[CHGNet 0.3.0 (machine-learned potential)] Pb6S5Se (P-3m1, trigonal), +3% biaxial strain in the (0001) plane: volume = 28.0 Å³ per atom
[PET-OMat-S (machine-learned potential)] PtNiSi2 (Pmc21, orthorhombic): formation energy = -0.57 eV per atom
[PBEsol] ordered SnGe0.5Si1.5N4 (Pm, monoclinic), -1% biaxial strain in the (001) plane: electron effective mass = 0.33 electron masses
[PET-MAD-S 1.6 (machine-learned potential)] ordered In0.4Ga0.6P0.2Sb0.8 (R3m, rhombohedral), -1% biaxial strain in the (10-10) plane: energy relative to the unstrained cell = 1.796 meV/atom, mean in-plane stress, positive in tension = -0.977 GPa
[rigid-ion Morse (force field)] Zn2Al2O5 (P63/mmc, hexagonal), -2% biaxial strain in the (10-10) plane: energy relative to the unstrained cell = 4.625 meV/atom, mean in-plane stress, positive in tension = -3.635 GPa
[LDA] YScO3 (R32): volume = 12.5 Å³ per atom
[optB88-vdW] PtNi5 (P2/m, monoclinic), +2.25% uniaxial strain along [010], other dimensions held: density of states within about 0.2 eV of the Fermi level = 1.701 states/eV per atom, spin polarisation near the Fermi level = -75.42 %, largest spin moment on one atom = 0.701 μB
[PET-OMat-S (machine-learned potential)] MnFe2Ni3 (Pmmm, orthorhombic), -1.5% biaxial strain in the (100) plane: volume = 11.1 Å³ per atom
[r2SCAN] BaSrHfTiO6 (Cm), +1% uniaxial strain along [001] (remark: doubtful): hole mass (harmonic mean over directions) = 1.304 m_e
[r2SCAN] CaBe2As2 (P-3m1, trigonal), +1% uniaxial strain along [0001]: lattice constant a = 3.872 Å, lattice constant c = 6.867 Å, density = 3.873 g/cm³, mean distance to the nearest neighbour = 2.455 Å, shortest distance from Ca to its first shell of neighbours = 2.956 Å, longest distance from Ca to its first shell of neighbours = 2.956 Å; vs experiment: unstrained CaBe2As2 (P-3m1): a = 3.876 Å (Guinier powder X-ray diffraction)
[PBE] anatase hafnium dioxide: energy relative to the Pca21 structure = -34.59 meV/atom
[LDA] tantalum(V) oxide (Cmmm, orthorhombic): calculated smallest direct gap = 2.682 eV; vs experiment: Ta2O5 (Amm2): band gap 4.0 eV (powder, diffuse reflectance)
[LDA] TaCrN2 (P-6) (remark: doubtful: it includes the strain energy of another functional's geometry): formation energy = -0.98 eV per atom
[PBEsol] high-pressure hexagonal dilithium carbonate: volume = 8.0 Å³ per atom; vs experiment: Li2CO3 (C2/c): volume 9.88 Å³/atom (diffraction)
[PBEsol] LaBiFe2O6 (R32, rhombohedral): magnetic moment = 0.60 μB per atom
[r2SCAN] PbMgSe2 (R-3m), at 1 GPa: electron effective mass = 0.27 electron masses